DFT results

| formula | space group | functional | formation energy from the elements [eV/atom] | measured |
|---|---|---|---|---|
| Ti2O(PO4)2 | C2/m | DFT-r2SCAN | -2.85 | - |
| La5GaSn2 | I4/mcm | DFT-r2SCAN | -0.74 | - |
| CaNiSi2 | Cmcm | DFT-r2SCAN | -0.61 | - |
| FeNbTe3 | P2_1/m | DFT-r2SCAN | -0.38 | - |
| CsCeCuS3 | Cmcm | r2SCAN+rVV10 | -1.63 | - |
| SrPtGe2 | Cmcm | DFT-r2SCAN | -0.72 | - |
| Fe5Al4Si | P4/mmm | DFT-r2SCAN | -0.23 | - |
| W3Fe3C | Fd-3m | DFT-r2SCAN | 0.04 | - |
| Ga3PSe3 | Pmn2_1 | r2SCAN+rVV10 | -0.64 | - |
| Cs2NaNbSe4 | Fddd | r2SCAN+rVV10 | -1.29 | - |
| BeCdSn2P4 | I-4 | DFT-r2SCAN | -0.21 | - |
| Ca3Cu2Ge3 | Cmcm | DFT-r2SCAN | -0.56 | - |
| NiPd2Te2 | Ibam | r2SCAN+rVV10 | -0.31 | - |
| Sc2GeI2 | R-3m | r2SCAN+D4 | -1.26 | - |
| Cu2CdIn2S5 | Cm | DFT-HSE06 | -0.65 | - |
| Rb4HfS4 | I-42m | r2SCAN+rVV10 | -1.47 | - |
| Sr4NiZn3 | Pmm2 | DFT-r2SCAN | -0.14 | - |
| CsCl-type GdRh | - | DFT-r2SCAN | -0.78 | formation enthalpy = -144.8 kJ/mol, or -0.7504 eV/atom (powder, direct synthesis calorimetry) |
| NbSn2 | P6222 | DFT-r2SCAN | -0.08 | - |
| ScV3O9 | C2/c | r2SCAN+U | -2.65 | - |
| Zr8C3O2 | C2/m | DFT-r2SCAN | -1.36 | - |
| tetragonal SrMoO4 | - | DFT-HSE06 | -2.57 | formation enthalpy = -370 kcal/mol (298 K) |
| BaZn2O3 | Pna2_1 | DFT-r2SCAN | -2.05 | - |
| K4CdP2 | R-3m | DFT-r2SCAN | -0.47 | - |